Simulation summary

When neutral Ga on the Al site in orthorhombic GaAlN$_{2}$ in C222 (under -0.5% of biaxial strain in the (110) plane ({100} on the underlying cubic axes), 32-atom cell) is calculated with HSE06@PBE, the computed widest band gap in the vicinity of the Fermi level is 3.882 eV and the computed ε(lowest unoccupied) − ε(highest occupied) is 3.882 eV.
When neutral Se on the Sn site in trigonal HfSnS$_{3}$Se in P3m1 (24-atom cell) is calculated with optB86b-vdW, the computed widest band gap in the vicinity of the Fermi level is 0.578 eV and the computed ε(lowest unoccupied) − ε(highest occupied) is 0.578 eV.
When a neutral Ga vacancy (site 1 of 2) in tetragonal Ga$_{4}$Al$_{2}$P$_{3}$Sb$_{3}$ in P$\bar{4}$m2 (24-atom cell, from the pure elements) is calculated with GGA-PBE, the formation energy E$_{f}$ is 2.33 eV.
We ran GGA-PBEsol on N substituting for C in Nb2C in Pnma (1 in 8) and found that its mean density of states in a window of roughly ±0.4 eV centred on E$_{F}$ is 0.409 states/eV per atom.
We ran HSE on trigonal Zn$_{2}$SeTe in P3m1 and found that its computed widest band gap in the vicinity of the Fermi level is 1.470 eV and its computed ε(lowest unoccupied) − ε(highest occupied) is 1.470 eV. Measurements on ZnSe0.5Te0.5 (alloy, F-43m) find a band gap of 2.12 eV.
When monoclinic CoNi$_{3}$Ge$_{2}$Si$_{2}$ in Pm is calculated with GGA-PBEsol, the mean density of states in a window of roughly ±0.4 eV centred on E$_{F}$ is 0.357 states/eV per atom.
When a neutral interstitial H atom in rhombohedral antimony (32-atom cell, from the pure elements) is calculated with GGA-PBEsol, the formation energy E$_{f}$ is 1.02 eV.
We ran GGA-PBE on N at a substitutional site in a sheet of carbon (12.5% N) and found that its out-of-plane distance between the outermost atoms is 0.000 Å, its average nearest-neighbor distance at the 3-coordinate dopant site is 1.413 Å and its change in the in-plane area per atom is -1.513 %.
When Sr substituting for Y in rock-salt YSb in Fm-3m (1 in 16) is calculated with PET-OMAD-S (machine-learned potential), the substitutional energy is 0.78 eV.
When rhombohedral copper chromium disulfide in R3m is calculated with r2SCANh, the computed widest band gap in the vicinity of the Fermi level is 0.995 eV, the computed ε(lowest unoccupied) − ε(highest occupied) is 0.995 eV and the maximum local spin moment is 3.095 μ_B. Experiment gives it an ordered moment of 2.37 μB (for Cr, by neutron diffraction). Experiment gives CuCrS2 (R3m) a band gap of 0.83 eV (nanostructure, UV-vis-NIR absorption).
We ran GGA-PBEsol on the (10$\bar{1}$0) facet of 6H-zinc sulfide (4.3 Å film) (remark: doubtful: it includes the strain energy of another functional's geometry) and found that its surface energy is 0.89 J/m².
We ran GGA-PBEsol on tetragonal ZnCdTe$_{2}$ in P$\bar{4}$m2 and found that its computed widest band gap in the vicinity of the Fermi level is 0.827 eV and its computed ε(lowest unoccupied) − ε(highest occupied) is 0.827 eV.
When a neutral interstitial H atom in cubic tin disulfide in Fd$\bar{3}$m (24-atom cell, S-rich) is calculated with GGA-PBEsol, the formation energy E$_{f}$ is 0.46 eV.
We ran r²SCAN on the (100) facet of MnP-type platinum silicide (13.9 Å film) and found that its ⟨d$_{NN}$⟩ is 2.389 Å, its extent of the slab's atomic coordinates along the surface normal is 13.11 Å and its separation of the closest pair of atoms is 2.334 Å.
When the (010) facet of orthorhombic TaAl in Cmmm (19.0 Å film) is calculated with r²SCAN, the workfunction is 4.09 eV.
When orthorhombic Pd$_{2}$SiGe in Pmc2$_{1}$ is calculated with r²SCAN, the mean density of states in a window of roughly ±0.4 eV centred on E$_{F}$ is 0.252 states/eV per atom.
When rhombohedral Hg$_{2}$Zn$_{2}$Se$_{2}$TeS in R3m is calculated with GGA-PBE (remark: doubtful: the k-mesh, or the interpolation on it, may be too coarse), the v$_{t}$ (polycrystal) is 1.492 km s⁻¹ and the Debye characteristic temperature from elastic data is 165.3 K.
We ran HSE on the (110) facet of zinc blende aluminum phosphide (11.7 Å film) and found that its computed minimum direct band gap is 2.467 eV. As measured, bulk AlP (zincblende, F-43m) has a smallest direct gap of 3.62 eV (298 K).
When a P dopant on a S site in 2H-tungsten disulfide (under +2% of biaxial strain in the (0001) plane, 1 in 16) is calculated with PBE+D3(BJ), the unit cell dimension a is 3.217 Å, the c is 11.91 Å, the average nearest-neighbor distance at the 3-coordinate dopant site is 2.426 Å and the ΔV/V (per-atom volumes) is -1.180 %.
We ran rev-vdW-DF2 on a 2D sheet of orthorhombic PbSnNF in Pmm2 (2 layers) and found that its ⟨d$_{NN}$⟩ is 2.273 Å, its out-of-plane distance between the outermost atoms is 7.713 Å and its average interlayer spacing is 5.145 Å.
We ran GGA-PBEsol on a neutral Zn vacancy in monoclinic Mg$_{3}$Zn$_{2}$O$_{5}$ in C2/m (30-atom cell) and found that its total spin moment per cell is 1.998 μ_B and its maximum local spin moment is 0.208 μ_B.
When trigonal ZrTa$_{2}$C$_{3}$ in P$\bar{3}$m1 is calculated with PET-MAD-S 1.6 (machine-learned potential), the V/N is 11.7 Å³/atom.
When a Sb dopant on a Se site (site 3 of 5) in rhombohedral CdZn$_{4}$Se$_{5}$ in R3m (20% Sb) is calculated with GGA-PBEsol (remark: doubtful), the total spin moment per cell is 0.277 μ_B and the maximum local spin moment is 0.099 μ_B.
When a 2D sheet of tetragonal CdTeMoO$_{6}$ in P$\bar{4}$2$_{1}$m (1 layer) is calculated with LDA, the computed E$_{g}$ is 3.02 eV. When bulk CdTeMoO6 (tetragonal, P-421m) is measured, the band gap is 3.59 eV.
When the (100) surface of alpha-ZrSi in Pnma (10.4 Å film) is calculated with GGA-PBEsol, the workfunction is 2.73 eV.
When a 2D sheet of Mo$_{3}$Se$_{5}$S is calculated with Stillinger-Weber (force field), the average in-plane Young's modulus of the sheet is 100.8 N/m.
We ran EAM (force field) on the (100) facet of orthorhombic Ni$_{3}$Fe in Pmmn (8.1 Å film) and found that its surface energy is 1.57 J/m².
When a neutral Se vacancy (next to 3 Pt) in trigonal ZrPtS$_{2}$Se$_{2}$ in P3m1 (24-atom cell) is calculated with r2SCAN+D3(BJ), the average outward relaxation of the first-neighbor shell around the defect is 0.015 Å and the largest displacement of a host atom is 0.048 Å.
When trigonal SrCa$_{3}$Mg$_{8}$ in P3m1 is calculated with r²SCAN (remark: doubtful: it includes the strain energy of another functional's geometry), the mixing energy relative to SrMg$_{2}$ and CaMg$_{2}$ in the P63/mmc structure is 3.253 meV per atom.
When neutral Cu on the Mg site in monoclinic MgCu$_{2}$O$_{4}$ in C2/c (28-atom cell) is calculated with GGA-PBE, the total spin moment per cell is 1 μ_B and the maximum local spin moment is 0.533 μ_B.
We ran GGA-PBEsol on a neutral Au interstitial in AuSn2Sb2 in P-1 (30-atom cell) and found that its mean density of states in a window of roughly ±0.4 eV centred on E$_{F}$ is 0.419 states/eV per atom.
We ran GGA-PBEsol on the (001) facet of MoPt2-type VPt$_{2}$ (4.2 Å film) and found that its surface energy is 2.71 J/m².